Calculations on AgInTe2 (P-4m2) (at 1.5 GPa) with PBE (remark: without LO-TO splitting) yield a highest-frequency Γ mode without LO–TO splitting of 172 cm-1. In the lab, AgInTe2 (I-42d) at ambient pressure shows a highest zone-centre phonon of 168 cm⁻¹ (far-infrared reflectivity).
Calculations on hexagonal MnPdGe (No. 189) (nonmagnetic calculation) with WC yield a DOS near E_F (about ±0.4 eV) of 1.644 states/eV per atom.
With PET-OMat-S (machine-learned potential), we obtain for cubic CoCu2 (No. 225) a ΔE_f of 0.7 eV per atom.
With PET-OMat-S (machine-learned potential), we obtain for BaSnS3 (P63/mmc) a mean atomic volume of 27 Å3/atom.
Calculations on SnMoS4 (Cm) (-4.5% biaxial strain in the (100) plane, other dimensions held) with PBE+D3(BJ) yield a DOS near E_F (about ±0.2 eV) of 0.346 states/eV per atom, a strain energy E_s of 48.86 meV/atom and a half-trace of the in-plane stress tensor (compression negative) of -9.683 GPa.
Calculations on cubic Pb2CaMoO6 (No. 225) with PBE yield a mean atomic volume of 15 Å3/atom.
Calculations on orthorhombic ordered Ni2Ge0.75Si0.25 (No. 44) (pressurized to 6 GPa) with PBEsol yield a mean atomic volume of 11 Å3/atom.
Calculations on tetragonal TiTaN2 (No. 123) with r2SCAN yield a DOS near E_F (about ±0.2 eV) of 0.433 states/eV per atom.
With MS2, we obtain for an atomically thin sheet of Cd2PCl (uniaxial strain ε_yy = +1.6%, y in-plane and ⊥ shortest lattice vector) (remark: doubtful) a CBM depth below vacuum of 4.4 eV.
With SevenNet-l3i5 (machine-learned potential), we obtain for CdTe (cadmium telluride) a bulk modulus of 36 GPa. In the lab, CdTe (F-43m) shows a bulk modulus of 42.4 GPa.
With r²SCAN+SOC, we obtain for wurtzite Si0.5Ge0.5 (No. 186) (remark: doubtful: it includes the strain energy of another functional's geometry) a ΔE (vs. Pmma phase) of 16.97 meV/atom.
Calculations on a sheet of GeS (-1.2% biaxial strain in its plane) with LDA yield a CBM depth below vacuum of 3.9 eV.